compound; space group; case; functional; remark; result; expt.
ScAlO3; P63/mmc; -; r2SCAN; -; V/N 10.3 A^3/atom; ScAlO3 (Pnma): volume 9.30 Å³/atom (293 K, diffraction)
SbS; P2₁/c, No. 14; -; r2SCAN+rVV10; -; V/N 29.0 A^3/atom; -
Sc₂Mg₂Pt₃; I4/mmm, No. 139; (001) slab, slab: large; r2SCAN; -; DFT-r2SCAN CO adsorption energy -1.20 eV; -
RbKLi2Mn4As4; Cm; -; r2SCAN; -; total magnetic moment per atom 0.00 μB/atom; -
SmCo₂P₂; I4/mmm, No. 139; -; r2SCAN; -; formation energy from the elements -1.02 eV atom⁻¹; -
CsTa₃₄S₄; P4/mmm, No. 123; -; r2SCAN; -; V/N 19.1 A^3/atom; -
LaRu₂ZnP; P4/nmm, No. 129; (111) slab; r2SCAN; -; workfunction 3.91 eV; -
Th2Hf3; Pbcm; -; r2SCAN; -; total magnetic moment per atom 0.00 μB/atom; -
CsTb₇Ni₄Cu₁₂Si₁₄Sb₂; P4/mmm, No. 123; -; r2SCAN; -; formation energy from the elements -0.65 eV atom⁻¹; -
AgPt₃F₁₆; P1̄, No. 2; -; r2SCAN; -; "weighted surface energy γ̄ (Wulff shape) 0.14 J m⁻²; Wulff area fraction of the main facet family 41 %; flatness of the Wulff construction 1.41; elongation of the Wulff shape 2.25; sphericity Ψ of the equilibrium particle shape 0.71; 5 nm particle formation energy -1.360 eV atom⁻¹"; -
LaCu₂O₄; C2/c, No. 15; -; r2SCAN+U; the magnetic order is undecided; "site magnetic moment (max.) 0.63 μB; saturation magnetization 0.14 T; ferromagnetic stabilization energy relative to the lowest competing magnetic order 1 meV per magnetic atom"; -
Hg₄CdS₅; P3m1, No. 156; -; r2SCAN+rVV10; -; V/N 25.5 A^3/atom; -
ZnGaSbTe; Pmn2₁, No. 31; -; r2SCAN+rVV10; -; formation energy from the elements -0.35 eV atom⁻¹; -
lanthanum pentanickel (LaNi₅); P6/mmm, No. 191; (112̄1) slab; LDA; -; workfunction 4.18 eV; LaNi5 (phase not stated): work function 3.47 eV (1200 to 1450 K, thermionic, at maximum emission current, thermionic emission)
CsLiO; Cmce, No. 64; -; HSE06; -; computed electronic band gap 3.80 eV; -
KNaSr₄Ti₄Ta₂N₁₂; P4/nmm, No. 129; -; r2SCAN; -; "flatness of the Wulff construction 5.51; weighted surface energy γ̄ (Wulff shape) 0.49 J m⁻²; 5 nm particle formation energy -1.314 eV atom⁻¹; sphericity Ψ of the equilibrium particle shape 0.58"; -
Sr₃MgOs₂Si₃; P4/nmm, No. 129; elements: metals; PBEsol; -; minimum swap energy ΔE_swap over pairs of unlike atoms 1.95 eV; -
modified-fluorite ruthenium(IV) oxide; -; (111) slab; r2SCAN; -; surface energy γ 1.46 J m⁻²; -
C16 Zr₂Ni; -; (332) slab, no spin; r2SCAN; -; surface energy γ 1.92 J m⁻²; -
RhPdCu₂ZnAl₃; R3m, No. 160; -; r2SCAN; -; formation energy from the elements -0.59 eV atom⁻¹; -
Ac₃SbP₂; Immm, No. 71; -; r2SCAN+rVV10; -; "ρ 7.11 g/cm3; ΔE vs. competing phases 42 meV/atom; energy of cohesion 5.18 eV atom⁻¹"; -
LiPt₂Zn; Fm3̄m, No. 225; -; r2SCAN with the RPA's correction; -; RPA-corrected mean E_vac for a set of vacancies 1.38 eV; -
Ge₂SeS; R3m, No. 160; -; HSE06; -; "computed minimum direct band gap 0.89 eV; computed electronic band gap E_g with SOC included 0.46 eV"; Ge2SeS (alloy, Pnma): smallest direct gap 1.38 eV (polarised absorption and photoreflectance), band gap 1.38 eV (polarised absorption and photoreflectance)
RbAg₂NbS₄; I222, No. 23; (100) slab; r2SCAN+rVV10; -; surface energy γ 0.26 J m⁻²; -
PbO; I41/a; (112) surface; r2SCAN; -; surface energy γ 0.26 J m⁻²; -
Mn₃AlB₄; Pmmm, No. 47; -; r2SCAN; -; "ρ 5.47 g/cm3; ΔE vs. competing phases -9 meV/atom; energy of cohesion 5.14 eV atom⁻¹; density of states at the Fermi level 0.31 per eV per atom"; -
SrAgCuSiSe₄; I4̄, No. 82; -; HSE06; -; "computed minimum direct band gap 2.01 eV; computed electronic band gap E_g with SOC included 1.46 eV; ρ 5.18 g/cm3; ΔE vs. competing phases 11 meV/atom"; -
MgNbO₃; P1̄, No. 2; no spin; r2SCAN; -; formation energy from the elements -2.84 eV atom⁻¹; -
Ge₂ClF₃; P2₁2₁2₁, No. 19; -; r2SCAN+rVV10; -; ΔE vs. competing phases 27 meV/atom; -
Ag₄CrSn₃Te₈; R3̄m, No. 166; -; r2SCAN; -; formation energy from the elements -0.19 eV atom⁻¹; -
NaHf4Sn2B6; P-3m1; -; r2SCAN; -; bulk modulus B_0 136 GPa; -
BaThAlP₃; Cmcm, No. 63; -; r2SCAN; -; V/N 27.2 A^3/atom; -